Q: What does DFT-HSE06 give for AsB₄P₂Sb (R3m) (under an applied pressure of 6 GPa)?
A: The calculated band gap is 0.80 eV.

Q: What does DFT-r2SCAN give for YHfNb2Ge2 (P4mm)?
A: The heat of formation is -0.67 eV per atom.

Task: estimate the DFT-HSE06 result for MgCrCl6 (R-3).
Answer: lowest q = 0 optical phonon frequency ν_opt (minus sign if imaginary) 97.72 1/cm

Task: estimate the DFT-r2SCAN result for ClInS₂Sr (C2/m).
Answer: calculated band gap 2.24 eV

Task: estimate the r²SCAN+SOC result for C₂HfTa (Pmmn).
Answer: atomic volume 11.7 Å^3/atom

Task: estimate the DFT (LDA) result for LaCuSb2 (P4/nmm) (remark: doubtful).
Answer: near-Fermi-level density of states (DOS, window half-width ≈ 0.2 eV) 0.283 states/eV per atom

Q: What does DFT-r2SCAN give for Ag₃NbSe₄ (P-43m)?
A: The atomic volume is 29.8 Å^3/atom.

Task: estimate the B3LYP result for stannite CuInMn₂Se₄ (ε_biax = -2.25% in the (001) plane).
Answer: calculated band gap 2.10 eV

Task: estimate the PET-MAD-S 1.6 (machine-learned potential) result for Ca3AuN (Pm-3m) (-1.2% uniaxial strain along [001]) (remark: without LO-TO splitting).
Answer: maximum zone-center phonon frequency (no LO-TO splitting) 373 1/cm

Q: What does r²SCAN+rVV10 give for LiNa₂S₄Sb (P-42m) (remark: doubtful)?
A: The directionally averaged hole effective mass (harmonic mean) is 3.697 m0.

Q: What does PET-OMat-S (machine-learned potential) give for Fe₂MoNSc (P4/mmm)?
A: The heat of formation is -0.21 eV per atom.

Q: What does rev-vdW-DF2 give for Ag₂AuIn (P4/mmm) (remark: without LO-TO splitting)?
A: The maximum zone-center phonon frequency (no LO-TO splitting) is 147 1/cm.

Q: What does WC give for NaLi2BiCl6 (R3)?
A: The atomic volume is 23.5 Å^3/atom.

Q: What does PET-OMat-S+D3(BJ) (machine-learned potential) give for Al₂GaGe₃P₃S₃ (P31m)?
A: The heat of formation is -0.45 eV per atom.

Q: What does DFT-r2SCAN give for F₃Pb (Fm-3m) (with the lattice vectors of SnF₃)?
A: The total (electronic + ionic) dielectric constant is 9.1.

Task: estimate the DFT-HSE06 result for FrNS3 (R3m).
Answer: heat of formation 0.05 eV per atom

Task: estimate the DFT-HSE06 result for B₂LaRu₂ (I4/mmm) (remark: without LO-TO splitting).
Answer: maximum zone-center phonon frequency (no LO-TO splitting) 580 1/cm

Q: What does PBEsol+D3 give for MgAs2 (I4122)?
A: The lowest q = 0 optical phonon frequency ν_opt (minus sign if imaginary) is 79.21 1/cm.

Q: What does DFT (LDA) give for GaHfTa (Ima2)?
A: The near-Fermi-level density of states (DOS, window half-width ≈ 0.2 eV) is 0.424 states/eV per atom.

Q: What does SG4 give for Cd₄Hg₂S₃Se₂Te (Cm)?
A: The calculated band gap is 0.00 eV.

Q: What does HSE06+D3(BJ) give for rhombohedral antimony(III) telluride (R-3m) (shear strain of +1.2% between the [11-20] and [0001] directions)?
A: The calculated minimum direct band gap is 0.174 eV, the E_strain is 0.606 meV atom⁻¹ and the shear stress is 0.562 GPa.

Task: estimate the PET-MAD-S 1.6 (machine-learned potential) result for Sn2GePb2 (R-3m).
Answer: heat of formation 0.14 eV per atom

Q: What does DFT-HSE06 give for GeNi₂Pd (P4/mmm)?
A: The atomic volume is 12.3 Å^3/atom.

Task: estimate the rVV10 result for Cd4HgSTe4 (R3m) (remark: doubtful: it includes the strain energy of another functional's geometry).
Answer: heat of formation -0.35 eV per atom

Task: estimate the mTASK result for Ag₂AsCuS₄ (I-4).
Answer: directionally averaged hole effective mass (harmonic mean) 0.944 m0

Task: estimate the rVV10 result for SSeZr (P2/m).
Answer: calculated band gap 0.36 eV
In experiments on SSeZr (alloy, P-3m1), the band gap is 1.32 eV (optical absorption).

Q: What does PET-MAD-S 1.6 (machine-learned potential) give for Ba₂Bi₃PZn₄ (C222) (ε_biax = -1.5% in the (001) plane) (remark: doubtful: it relaxed to a cell whose proportions differ from the given one's by over 8%)?
A: The E_strain is 3.103 meV atom⁻¹ and the ⟨σ_∥⟩ (tension positive) is -1.235 GPa.

Q: What does DFT-r2SCAN give for HfMnAu4 (C2/m) (+1.5% shear strain between [010] and [100]) (remark: without LO-TO splitting)?
A: The maximum zone-center phonon frequency (no LO-TO splitting) is 185 1/cm.

Task: estimate the vdW-DF2 result for MgNi₂Zr (Fm-3m).
Answer: atomic volume 15.8 Å^3/atom

Task: estimate the DFT-PBEsol result for BCd (R-3m).
Answer: incompressibility 116 GPa

Task: estimate the DFT-r2SCAN result for alpha-IrV.
Answer: unit-cell edge length a 5.744 Å, unit-cell edge length b 6.728 Å, lattice constant c 2.810 Å, density ρ 14.87 g/cm^3, mean nearest-neighbour distance 2.484 Å and shortest center-to-vertex distance in the Ir coordination polyhedron 2.639 Å
Experimentally, it has a = 5.791, b = 6.756, c = 2.796 Å (diffraction, on the paper's own axes).

Task: estimate the MS1 result for Ba₂GaNbO₆ (Fm-3m).
Answer: atomic volume 13.2 Å^3/atom